{"formula": "ordered Zr0.5Ti0.5Si2", "sg": "Pmmn", "case": "(010) surface plane, 5.4 Å thick film", "xc": "LDA", "calculated band gap [eV]": 0.0}
{"formula": "ordered In0.8Al0.2P0.6As0.4", "sg": "R3m", "xc": "HSE03", "calculated band gap [eV]": 1.0}
{"formula": "AgGaNBr", "sg": "R3m", "case": "(11-20) surface, 10.0 Å film", "xc": "HSE06", "calculated band gap [eV]": 1.6}
{"formula": "La4As3N", "sg": "Pm-3m", "xc": "HSE03", "calculated band gap [eV]": 0.0}
{"formula": "alpha-CdSO4", "case": "(100) surface plane, 6.6 Å thick film", "xc": "HSE06@PBE", "calculated band gap [eV]": 4.7}
{"formula": "InGaO3", "sg": "R3c", "xc": "HSE06@PBE", "calculated band gap [eV]": 3.3, "observed": "InGaO3 (β-Ga2O3 type, C2/m): band gap = 3.3 eV (approximate)"}
{"formula": "NbPt2", "sg": "Immm", "xc": "PBEsol", "calculated band gap [eV]": 0.0}
{"formula": "ScGe2NbO8", "sg": "I-4m2", "xc": "PBE0", "calculated band gap [eV]": 5.6}
{"formula": "alpha-cristobalite-like CO2", "sg": "P41212", "xc": "PBE", "calculated band gap [eV]": 6.8}
{"formula": "InGa4P3As2", "sg": "R3m", "xc": "PBE", "remark": "doubtful: the gap is so narrow that the bands may be crossed or inverted", "calculated band gap [eV]": 0.1}
{"formula": "hexagonal LiO", "sg": "P63/mmc", "case": "(11-20) surface, 6.3 Å film", "xc": "PW91", "calculated band gap [eV]": 2.2, "observed": "bulk LiO (P63/mmc): optical gap = 3.0 eV (powder, 295 K, UV/Vis diffuse reflectance)"}
{"formula": "ordered Hf0.5Ti0.5O2", "sg": "P21", "case": "(001) surface plane, 15.1 Å thick film", "xc": "PBE", "calculated band gap [eV]": 2.6, "observed": "Hf0.5Ti0.5O2 (orthorhombic, Pbcn): optical gap = 3.42 eV (film, as deposited, indirect allowed transition, XPS Hf:Ti 0.48:0.52, optical absorption)"}
{"formula": "cubic BP", "xc": "HSE06", "calculated band gap [eV]": 2.1, "observed": "band gap = 2.1 eV"}
{"formula": "alpha-cristobalite GeO2", "sg": "P41212", "case": "(001) surface, 9.1 Å film", "xc": "HSE06@PBE", "calculated band gap [eV]": 3.7, "observed": "bulk GeO2 (rutile, P42/mnm): band gap = 4.6 eV"}
{"formula": "Al2NP", "sg": "P3m1", "case": "(11-20) surface plane, 8.6 Å thick film", "xc": "HSE06", "calculated band gap [eV]": 2.0}
{"formula": "PtAl", "sg": "P4/mmm", "xc": "PBEsol", "calculated band gap [eV]": 0.0, "observed": "PtAl (cubic chiral B20 (FeSi type), P213): band gap = 0 eV (metallic, no gap)"}
{"formula": "CdH2", "sg": "Fm-3m", "xc": "HSE06", "calculated band gap [eV]": 0.0}
{"formula": "chalcopyrite AgGaS2", "sg": "I-42d", "case": "(110) surface, 5.9 Å film", "xc": "HSE06@PBE", "calculated band gap [eV]": 2.7, "observed": "bulk AgGaS2 (chalcopyrite, I-42d): band gap = 2.55 eV"}
{"formula": "1T-HfSe2", "case": "sheet, 1-layer", "xc": "LDA", "calculated band gap [eV]": 0.4, "observed": "bulk HfSe2 (P-3m1): band gap = 1.1 eV"}
{"formula": "wurtzite CdS", "sg": "P63mc", "case": "(11-20) surface, 6.3 Å film", "xc": "PBE", "calculated band gap [eV]": 2.0, "observed": "bulk CdS (P63mc): band gap = 2.42 eV (bulk)"}
{"formula": "Pb4Se3S", "sg": "Pm-3m", "xc": "PBEsol", "remark": "doubtful: the gap is so narrow that the bands may be crossed or inverted", "calculated band gap [eV]": 0.0}
{"formula": "Ga3AlO6", "sg": "R3", "xc": "PBEsol", "calculated band gap [eV]": 3.3, "observed": "Al0.5Ga1.5O3 (alloy, monoclinic beta, C2/m): band gap = 5.15 eV (film, XPS energy loss onset)"}
{"formula": "HfSiO4", "sg": "I-4m2", "xc": "HSE06@PBE", "calculated band gap [eV]": 5.8, "observed": "HfSiO4 (amorphous): band gap = 6.0 eV"}
{"formula": "AlGa2As3", "sg": "I-4m2", "xc": "PBE+D3(BJ)", "calculated band gap [eV]": 0.9}
{"formula": "thortveitite-type Cd2V2O7", "case": "(110) surface plane, 10.9 Å thick film", "xc": "rSCAN", "calculated band gap [eV]": 3.0}
{"formula": "Zr2IrPdNi4Si8", "sg": "Pm", "xc": "PBEsol", "calculated band gap [eV]": 0.0}
{"formula": "ordered In0.8Ga0.2P", "sg": "R3m", "xc": "PBE", "calculated band gap [eV]": 0.5, "observed": "In0.8Ga0.2P (alloy, F-43m): band gap = 1.54 eV (single crystal, 300 K, direct, absorption)"}
{"formula": "Ga2AlPAs2", "sg": "Imm2", "xc": "HSE06@PBE", "calculated band gap [eV]": 2.1}
{"formula": "LiAlO2", "sg": "P41212", "case": "(001) surface plane, 4.7 Å thick film", "xc": "PW91", "calculated band gap [eV]": 3.5}
{"formula": "ScAl3O6", "sg": "R3", "xc": "PBE0", "calculated band gap [eV]": 8.0}
{"formula": "KAlMo2O8", "sg": "P-3m1", "xc": "LDA", "calculated band gap [eV]": 4.0}
{"formula": "CsCl-type RbBr", "xc": "PBE+D3", "calculated band gap [eV]": 4.2, "observed": "RbBr (Fm-3m): band gap = 7.7 eV (single crystal)"}